Ti2Ge (P6_3/mmc)
functional: PBEsol
atomic volume: 15.2 Å³ per atom

Zr2Ga (P6_3/mmc)
functional: vdW-DF-C09
heat of formation: -0.49 eV per atom
experiment: Zr2Ga (I4/mcm): formation enthalpy = -160.2 kJ/mol (powder, high-temperature direct synthesis calorimetry)

Cd6SeS3Te2 (C2), +3.6% shear strain between [100] and [010]
functional: PET-OMAD-S+D3(BJ) (machine-learned potential)
strain energy: 2.093 meV/atom
τ: 0.692 GPa

Pd2Au (Immm)
functional: EAM (force field)
E − E(I4/mmm): -4.20 meV/atom

CdHgS2 (R3m), 3 GPa
functional: HSE06
unit cell dimension a: 4.115 Å
c-axis length: 40.24 Å
calculated density: 6.368 g/cm3
mean distance to the closest neighbouring atom: 2.517 Å
minimum first-shell coordination distance d_min of Cd: 2.512 Å
d_max from Cd to its first coordination shell: 2.514 Å

LaCu2BiO2Se2 (P4mm), (100) in-plane biaxial strain of +1.5%, no out-of-plane cell relaxation
functional: HSE06
mean distance to the closest neighbouring atom: 2.424 Å
minimum first-shell coordination distance d_min of O: 2.304 Å
d_max from O to its first coordination shell: 2.413 Å

wurtzite beryllium monoxide, (10-10) in-plane biaxial strain of +2%, no out-of-plane cell relaxation
functional: PBEsol
strain energy: 8.518 meV/atom
mean in-plane stress σ∥ (positive = tensile): 10.02 GPa

La2Ge2S (R-3m)
functional: HSE06
D(E) averaged from about 0.2 eV below to about 0.2 eV above EF: 0.240 states/eV per atom

LaZnAs (P6_3/mmc)
functional: LDA
atomic volume: 21.2 Å³ per atom

SrCu (R-3m)
functional: WC
computed energy band gap: 0.00 eV

ScInAl2N4 (C2/m)
functional: r²SCAN
atomic volume: 10.1 Å³ per atom

Ag2SnS2Te (Imm2)
functional: PBEsol
heat of formation: -0.18 eV per atom

WRh (Pmma), +2.4% biaxial strain in the (010) plane
functional: HSE06
remark: without LO-TO splitting
ω_max(Γ): 194 cm-1

BaZnAg2Ga (I4mm)
functional: PBEsol
D(E) averaged from about 0.4 eV below to about 0.4 eV above EF: 0.543 states/eV per atom
arithmetic mean of the Voigt and Reuss shear moduli: 14.46 GPa
polycrystalline Young's modulus (Hill): 39.95 GPa
elastic stiffness c11: 100.5 GPa
elastic stiffness c12: 23.69 GPa
elastic stiffness c13: 45.14 GPa

Au2AgZn (P4/mmm), 16 GPa
functional: WC
computed energy band gap: 0.00 eV

Sc3GaO (P6_3/mmc)
functional: r²SCAN
ab-plane electron-phonon resistivity at 300 K: 240.3 μΩ cm
phonon-limited electrical resistivity ρc at 300 K: 60.29 μΩ cm
λ: 0.471
electronic mean free path at T = 300 K: 1.764 nm

Sr2NiZnN (P4/mmm)
functional: LDA
atomic volume: 19.6 Å³ per atom

V2NiCu (P4/mmm)
functional: r²SCAN
ρλ perpendicular to the c-axis: 6.108 10⁻¹⁶ Ω m²
ρλ along the c-axis: 11.66 10⁻¹⁶ Ω m²

Cu2SnSiAs4 (I-42m)
functional: PET-OMAD-S (machine-learned potential)
incompressibility: 73 GPa

LiIn4F5 (I4/m)
functional: PBEsol
hole effective mass mh* harmonically averaged over directions: 0.935 m0
arithmetic mean of the Voigt and Reuss shear moduli: 14.31 GPa
polycrystalline Young's modulus (Hill): 37.64 GPa
elastic stiffness c11: 53.12 GPa
elastic stiffness c12: 14.82 GPa

RhPtNiAl3 (P3m1), -1.5% biaxial strain in the (0001) plane
functional: MACE-MPA-0 (machine-learned potential)
strain energy: 6.240 meV/atom
mean in-plane stress σ∥ (positive = tensile): -5.007 GPa

TiMoS3Se (P3m1)
functional: HSE06+D3(BJ)
heat of formation: -1.16 eV per atom

Ti3SnC (Pm-3m)
functional: SG4
incompressibility: 162 GPa

In4P3Sb (P3m1)
functional: WC
atomic volume: 28.1 Å³ per atom